Computed values

crystal	symmetry	system	functional	result	measured
L12 MnPd3	#221	-	DFT-PBE	average volume per atom 15 A^3/atom	MnPd3 (I4/mmm): volume 14.83 Å³/atom (diffraction)
RbY(SeO3)Cl2	P-1	-	DFT-HSE06	theoretical min. direct gap 6.03 eV	-
CuFeS4	#14	-	DFT-r2SCAN	formation energy -0.3 eV per atom	-
RbSc2Cl6	#227	-	DFT-r2SCAN	net magnetic moment μ 0.1 μ_B/atom	-
Li2MgSiS4	#31	-	r2SCAN+rVV10	net magnetic moment μ 0.0 μ_B/atom	-
PdBrCl	#14	-	r2SCAN+rVV10	average volume per atom 24 A^3/atom	-
NiMn3O8	#166	-	r2SCAN+U	mass per unit volume 4.54 g/cm³; formation energy ΔE_cp relative to the most competing phases 122 meV/atom	-
Fe2TiO5	#15	-	DFT-r2SCAN	shear modulus μ 86 GPa; Young's modulus of elasticity 225 GPa	-
KMnSb2	I4/mmm	-	r2SCAN+rVV10	average volume per atom 30 A^3/atom	-
BaPdCl4	#131	-	r2SCAN+rVV10	average volume per atom 31 A^3/atom	BaPdCl4 (Pbcn): volume 27.02 Å³/atom (diffraction)
LaAgAu	#44	-	DFT-r2SCAN	net magnetic moment μ 0.0 μ_B/atom	-
K3Si5B11	#8	-	DFT-HSE06	theoretical VBM–CBM gap 2.9 eV	-
MnPdAu	#107	-	DFT-r2SCAN	formation energy ΔE_cp relative to the most competing phases 36 meV/atom; density of states at the Fermi energy 0.31 per eV per atom	-
wolframite-type FeNbO4	-	-	r2SCAN+U	maximum local moment m_max 3.99 μB; volume magnetization μ_0M 0.00 T; energy of the lowest non-ferromagnetic order relative to the ferromagnetic state -18 meV per magnetic atom	-
Gd2Ir2CuSi3	Amm2	-	DFT-r2SCAN	average volume per atom 17 A^3/atom	-
Rb2FeO3	#15	-	r2SCAN+U	mass per unit volume 4.49 g/cm³	-
Li4Si3O8	I-4	-	DFT-HSE06	theoretical VBM–CBM gap 6.9 eV	-
Mg2Mn2Fe6As5	#75	-	DFT-r2SCAN	net magnetic moment μ 0.6 μ_B/atom	-
CrTcF6	#148	-	r2SCAN+U	average volume per atom 12 A^3/atom	-
Ba2CeF8	#139	-	DFT-HSE06	theoretical min. direct gap 4.83 eV	-
Mn2Be17	#166	transition: Curie	r2SCAN linear response, Monte Carlo	Curie point from linear-response theory 1474 K	-
YRh2Ge2	I4/mmm	-	DFT-PBE	mass per unit volume 8.23 g/cm³; formation energy ΔE_cp relative to the most competing phases -25 meV/atom; cohesive energy 5.51 eV per atom; density of states at the Fermi energy 0.54 per eV per atom	-
Sr2N3	P1	-	DFT-r2SCAN	average volume per atom 16 A^3/atom	-
ZrCl4	#13	-	DFT-PBE	net magnetic moment μ 0.0 μ_B/atom	-